Calculated properties

formula & symmetry & case & theory & volume [Å³ per atom] & lab value \\
\hline
magnesium rhodium phosphide MgRhP & Pnma & - & r2SCAN+rVV10 & 15 & - \\
lanthanum yttrium selenide La₃YSe₆ & R3̄ & - & r2SCAN+rVV10 & 32 & - \\
SiNCl & Pca21 & - & HSE06 & 19 & - \\
ZrTi₂ intermetallic & P6/mmm & - & r²SCAN & 20 & - \\
HfTi6Sn4 & R-3m & - & r²SCAN & 19 & - \\
BaSn3O4 & P-62c & - & r2SCANh & 19 & - \\
SrCa₃Cu intermetallic & P2₁/m & - & r²SCAN & 39 & - \\
LaAsTe & Pnma & - & rev-vdW-DF2 & 28 & volume = 28.05 Å³/atom (153 K, diffraction) \\
rock-salt BaO & - & - & r²SCAN & 21 & - \\
potassium gadolinium sulfide KGdS₂ & R3̄m & - & r2SCAN+rVV10 & 26 & volume = 26.29 Å³/atom (293 K, diffraction) \\
gadolinium nickel chloride Gd₂Ni₂Cl & P6₃/mmc & - & r2SCAN+rVV10 & 21 & - \\
tantalum niobium tungsten sulfide TaNb₂WS₈ & Imm2 & - & rev-vdW-DF2 & 19 & - \\
nickel germanide Ni₂Ge & P6₃/mmc & - & r²SCAN & 12 & - \\
dysprosium manganese palladium oxide Dy₂MnPdO₆ & P2₁/c & - & r2SCAN+U & 11 & - \\
Ni₂InSbO₆ & R3 & - & r2SCAN+U & 11 & - \\
CdSnGeAsP & P1 & - & r²SCAN & 24 & - \\
ordered Cd₀.₂Zn₀.₈Se₀.₈S₀.₂ & R3m & - & r2SCAN+rVV10 & 23 & - \\
yttrium platinum germanide YPt₂Ge & Pnma & - & r²SCAN & 18 & - \\
Pd3Cu13 & P4/mmm & - & r²SCAN & 12 & - \\
ordered AgGa₀.₅Al₀.₅S₂ & I4̄ & - & HSE06 & 22 & - \\
zirconium boride ZrB & R3̄m & - & optB86b-vdW & 14 & - \\
Sc3RhC4 & C2/m & - & r²SCAN & 12 & volume = 11.55 Å³/atom (diffraction) \\
V2Cu & Immm & no spin & r²SCAN & 13 & - \\
ZnAl₂O₄ spinel & - & - & r2SCAN0 & 9 & volume = 9.44 Å³/atom (diffraction) \\
Zr₃GeO₈ & I4̄2m & - & r²SCAN & 11 & volume = 10.91 Å³/atom (diffraction) \\
ScZr2Sb & I-4 & - & r²SCAN & 23 & - \\
calcium cadmium zinc selenide CaCd₂ZnSe₄ & I4̄2m & - & r2SCAN+rVV10 & 28 & - \\
cesium magnesium phosphide CsMg₄P₃ & P4/mmm & - & HSEsol & 25 & - \\
half-Heusler MgAuSn & - & - & PBEsol & 22 & volume = 21.95 Å³/atom (diffraction) \\
Ca3Ti2O7 & Cmc21 & - & r2SCAN+rVV10 & 12 & - \\
ScZr2In & I4/mmm & - & r2SCAN+rVV10 & 22 & - \\
RaCu(PO₄)F & P2₁2₁2₁ & - & r2SCAN+U & 14 & - \\